DFT results

VSi2B2O8 [P-3, No. 147]
functional: r2SCAN+U
modulus of rigidity: 92 GPa
modulus of elasticity: 233 GPa

3R-GaSe
functional: r2SCAN+rVV10
modulus of rigidity: 20 GPa
modulus of elasticity: 50 GPa

C6Te2F12 [P21/c, No. 14]
functional: r2SCAN+rVV10
modulus of rigidity: 8 GPa
modulus of elasticity: 20 GPa

Co4Ni3Pd [Amm2]
functional: r²SCAN
modulus of rigidity: 80 GPa
modulus of elasticity: 213 GPa

Mn3Mo4Er2B6 [R-3m, No. 166]
functional: r²SCAN
modulus of rigidity: 123 GPa
modulus of elasticity: 290 GPa

Al4Ni9Ta3 [Pm-3m, No. 221]
functional: r²SCAN
modulus of rigidity: 73 GPa
modulus of elasticity: 194 GPa

Nb4MnC4 [I4/m]
functional: r²SCAN
modulus of rigidity: 138 GPa
modulus of elasticity: 337 GPa

Li2GeIrO6 [R3, No. 146]
functional: r²SCAN
modulus of rigidity: 103 GPa
modulus of elasticity: 257 GPa

CoRbO2 [P-1, No. 2]
functional: r2SCAN+U
modulus of rigidity: 14 GPa
modulus of elasticity: 34 GPa

Fe5Si3 [Cmmm, No. 65]
functional: r²SCAN
modulus of rigidity: 154 GPa
modulus of elasticity: 384 GPa
lab value: Fe5Si3 (P63/mcm): Young's modulus 225 GPa (polycrystal, 273 K, flexural resonance)

CaMoN3 [C2/m]
functional: r²SCAN
modulus of rigidity: 53 GPa
modulus of elasticity: 137 GPa

ferroelectric Sn2P2S6
functional: r²SCAN
modulus of rigidity: 10 GPa
modulus of elasticity: 25 GPa

NiAs-type BaO [P63/mmc]
functional: r²SCAN
modulus of rigidity: 30 GPa
modulus of elasticity: 79 GPa
lab value: BaO (rock salt, Fm-3m): shear modulus 36.79 GPa (296 K, adiabatic, Hill average of single-crystal constants, ultrasonic pulse)

AuPtLu [P-62m, No. 189]
functional: r²SCAN
modulus of rigidity: 26 GPa
modulus of elasticity: 74 GPa

Mg3B6C8 [P21/c, No. 14]
functional: r²SCAN
modulus of rigidity: 114 GPa
modulus of elasticity: 274 GPa

AlMn3Ti2 [P63/mmc, No. 194]
functional: PBEsol
modulus of rigidity: 83 GPa
modulus of elasticity: 220 GPa